## hcp yttrium(101̄1) surface (space group P6₃/mmc)
GGA-PBE results
work function φ: 3.13 eV
lab value: Y (P63/mmc): work function 3.1 eV (photoelectric measurement)

## AuCaSn(100) surface (space group F4̄3m)
r²SCAN results
work function φ: 3.82 eV

## NiPW(012) surface (space group Pnma), spin polarization neglected
r²SCAN results
work function φ: 4.64 eV

## ThSi2 (space group P6/mmm), (10-11) surface
r2SCAN+rVV10 results
work function φ: 3.86 eV

## La₃SSn(110) surface (space group Pm3̄m)
r2SCAN+rVV10 results
work function φ: 2.09 eV

## AlLaSi₃(100) surface (space group I4mm)
r²SCAN results
work function φ: 3.62 eV

## B₆Ni₁₂Sr(123̄2) surface (space group R3̄m), spin polarization neglected
r²SCAN results
work function φ: 4.15 eV

## Pd3Te2 (space group Cmcm), (100) surface
r²SCAN results
work function φ: 4.71 eV

## CNTh₂(101̄4) surface (space group R3̄m)
GGA-PBE results
work function φ: 1.87 eV

## BCRhTh(001) surface (space group P4/nmm)
r²SCAN results
work function φ: 2.95 eV

## CoPW(112) surface (space group Pnma), spin polarization neglected
r²SCAN results
work function φ: 4.85 eV

## DyMnSi(101) surface (space group Pnma), spin polarization neglected
r²SCAN results
work function φ: 2.75 eV

## BrNiY₂(100) surface (space group Pnma)
r2SCAN+rVV10 results
work function φ: 3.62 eV

## AuGaPt₂(102) surface (space group P4/mmm)
r²SCAN results
work function φ: 5.20 eV

## YZrBi (space group P4/nmm), (001) surface
GGA-PBE results
work function φ: 2.50 eV

## NiSiSr(100) surface (space group Pnma), spin polarization neglected
r²SCAN results
work function φ: 3.07 eV

## AsBa₂(011̄2) surface (space group P3̄m1)
GGA-PBE results
work function φ: 2.23 eV

## hcp Re (space group P63/mmc), (0001) surface
GGA-PBE results
work function φ: 4.92 eV
lab value: work function 5.59 eV (single crystal, (0001) face)

## L12 Ir₃Ti(111) surface (space group Pm3̄m)
r²SCAN results
work function φ: 5.01 eV

## GaPt(110) surface (space group Pm3̄m)
r²SCAN results
work function φ: 4.82 eV

## V (space group Im-3m), (100) surface
r²SCAN results
work function φ: 3.73 eV
lab value: V (Im-3m): work function 4.3 eV (bulk)

## LiLu2Os (space group Fm-3m), (110) surface
r²SCAN results
work function φ: 3.59 eV

## Mg₃PdPt₄(010) surface (space group Pbam)
r²SCAN results
work function φ: 3.96 eV

## Au₃Ca₅(112) surface (space group I4/mcm)
GGA-PBE results
work function φ: 2.75 eV

## Os₂ScZr(311) surface (space group Fm3̄m)
r²SCAN results
work function φ: 3.44 eV

## Hf2RePd (space group Fm-3m), (331) surface
r2SCAN+rVV10 results
work function φ: 4.11 eV

## GeLaNi(0001) surface (space group P6̄m2), spin polarization neglected
r²SCAN results
work function φ: 1.72 eV

## Mo₃Zr(110) surface (space group Pm3̄n)
r²SCAN results
work function φ: 4.27 eV

## CdLa₂Ni₂(201) surface (space group P4/mbm), spin polarization neglected
r2SCAN+rVV10 results
work function φ: 2.84 eV

## AgAuLa₂(211) surface (space group Fm3̄m)
GGA-PBE results
work function φ: 2.88 eV

## Ba₂IrOsPa₆(111) surface (space group Fm3̄m)
r²SCAN results
work function φ: 2.99 eV

## Heusler Pd2ZrAl (space group Fm-3m), (110) surface
r²SCAN results
work function φ: 3.89 eV